First-principles data

stannite copper zinc germanium sulfide in I-42m by GW (G0W0 from r2SCAN) => calculated direct band gap 1.64 eV, calculated E_gap with SO coupling 1.62 eV, calculated lowest direct bandgap including spin-orbit interaction 1.62 eV; vs measured: band gap 2.25 eV (stannite, 300 K, direct)
Ti2O3 in C2/c by r2SCAN+U => calculated direct band gap 0.97 eV
bowieite (rhodium(III) sulfide), with r2SCAN cell and atomic positions by evGW0 => calculated direct band gap 0.84 eV; vs measured: band gap 0.8 eV (300 K, thermal activation)
AsCu4KS4 in P2_1, with r2SCAN cell and atomic positions by G0W0 from r2SCAN => calculated direct band gap 2.27 eV
TcBr3 (technetium tribromide) in P6_3/mcm by HSE06 => calculated direct band gap 1.55 eV
tetragonal La-1111 by HSE06 => calculated direct band gap 1.32 eV
gamma-copper iodide, r2SCAN+rVV10 optimized structure by G0W0 from r2SCAN => calculated direct band gap 2.97 eV; vs measured: band gap 3.1 eV (γ, direct)
BaSrTi2O6 (BST50) in Fm-3m, with r2SCAN cell and atomic positions by G0W0 from r2SCAN => calculated direct band gap 3.31 eV; vs measured: BaSrTi2O6 (alloy, Pm-3m): smallest direct gap 3.96 eV (film, optical transmittance)
Ru2Ge3 in Pbcn by GW (G0W0 from r2SCAN) => calculated direct band gap 0.69 eV, calculated E_gap with SO coupling 0.69 eV, calculated lowest direct bandgap including spin-orbit interaction 0.69 eV; vs measured: band gap 0.52 eV (low-temperature, thermal gap), band gap 0.52 eV (orthorhombic, resistivity vs temperature)
FeO6PtSr in P312 by HSE06 => calculated direct band gap 0.84 eV
LaOBr (lanthanum oxybromide) in P4/nmm, with r2SCAN cell and atomic positions by G0W0 from r2SCAN => calculated direct band gap 6.20 eV; vs measured: optical gap 5.35 eV (powder, diffuse reflectance edge)
ClCuO2Sr2 in R-3m by GW (G0W0 from r2SCAN) => calculated direct band gap 4.81 eV, Z(VBM) 0.68, Z factor at the conduction band edge 0.79, calculated E_gap with SO coupling 4.59 eV, calculated lowest direct bandgap including spin-orbit interaction 4.80 eV